Simulation summary

DFT (PBE) gives Ni$_2$FeMn (space group Pmmm) (biaxially strained by -2% in the (100) plane) a calculated band gap E$_g$ of 0.00 eV.
GW (G₀W₀@PBE) predicts that AlB$_3$N$_4$ (space group P$\bar{6}$m2) (pressure: 0.5 GPa) has a calculated band gap E$_g$ of 4.07 eV.
PBE0 gives H$_4$PF (space group P6$_3$mc) a calculated band gap E$_g$ of 7.07 eV.
DFT (PBEsol) gives Ir2Hg2O7 (space group Fd-3m) a calculated band gap E$_g$ of 0.00 eV.
When unstrained Pd2Si (P-62m) is measured, the band gap is 0 eV (a metal, no gap). r2SCAN meta-GGA predicts that palladosilicide (palladium silicide) (biaxially strained by -1% in the (0001) plane) has a calculated band gap E$_g$ of 0.00 eV.
In experiments on RuSi (P213) at ambient pressure, the band gap is 0.31 eV (activated resistivity). GW (G₀W₀@PBE) gives B20 ruthenium monosilicide (pressure: 6 GPa) (remark: doubtful: the step to a band edge, which was taken from another method's bands, may not hold here) a calculated band gap E$_g$ of 0.35 eV.
DFT (PBE) gives ZnHgS$_2$ (space group R3m) a calculated band gap E$_g$ of 0.52 eV.
WC gives an ultrathin sheet of CdPSe$_3$ (+1% in-plane biaxial strain) a calculated band gap E$_g$ of 1.30 eV.
GW (G₀W₀@PBEsol) gives AlInPAs (space group Pmm2) a calculated band gap E$_g$ of 1.68 eV.
In experiments on unstrained MoWS4 (alloy, P63/mmc), the band gap is 1.4 eV (photoluminescence at ambient conditions). PBE+D3(BJ) gives MoWS$_4$ (space group P$\bar{6}$m2) (ε = +2.4% along [11$\bar{2}$0], all other strain components zero) a calculated band gap E$_g$ of 0.77 eV.
PBEsol+D3(BJ) gives Mg5Se4Te (space group I-4m2) a calculated band gap E$_g$ of 1.92 eV.
DFT (PBEsol) predicts that NiCoRu (space group P2$_1$/m) (biaxially strained by +1.5% in the (100) plane) has a calculated band gap E$_g$ of 0.00 eV.
HSE06@PBE predicts that a sheet of AlIn4GaSe6 has a calculated band gap E$_g$ of 2.18 eV.
DFT (PBEsol) predicts that In3AlAs4 (space group Pmmm) (on the lattice of In3AlSb4) has a calculated band gap E$_g$ of 0.00 eV.
In the lab, SiO2 (P3221) shows a band gap of 9.0 eV (quartz, approximate). HSE06@PBE gives quartz (silica) (space group P3$_2$21) a calculated band gap E$_g$ of 7.67 eV.
Measurements on AgInW2O8 (P2/c) find a band gap of 3.12 eV (nanostructure, UV-vis diffuse reflectance). DFT (PBEsol) predicts that AgInW$_2$O$_8$ (silver indium tungstate) (space group P2/c) (biaxially strained by -0.8% in the (001) plane) has a calculated band gap E$_g$ of 1.83 eV.
WC gives Pb$_2$ZrTiO$_6$ (PZT 50/50) (space group P4/mmm) (initialized in the P4/mmm phase) a calculated band gap E$_g$ of 1.67 eV.
WC gives Ru2Rh (space group Cmcm) (-1% biaxial strain in the (100) plane) a calculated band gap E$_g$ of 0.00 eV.
r2SCAN+rVV10 gives Au$_3$NaS$_2$ (space group C2/m) a calculated band gap E$_g$ of 1.34 eV.
HSE06@PBE gives Mg$_2$HgSeTe$_2$ (space group P3m1) (biaxially strained by +1.2% in the (0001) plane) a calculated band gap E$_g$ of 1.16 eV.
DFT (PBEsol) gives NiCo$_3$C$_2$ (space group Pm) (biaxially strained by +2.4% in the (001) plane) a calculated band gap E$_g$ of 0.00 eV.
B3PW91 predicts that HgCd$_3$Se$_2$Te$_2$ (space group Pmm2) has a calculated band gap E$_g$ of 1.30 eV.
DFT (PBE) gives Nb$_3$LaSrLiO$_9$ (space group P3m1) (using the LiSrLaTi$_3$O$_9$ cell parameters) a calculated band gap E$_g$ of 0.00 eV.
r2SCAN+D3(BJ) gives AlB$_4$N$_3$As$_2$ (space group Cm) a calculated band gap E$_g$ of 0.94 eV.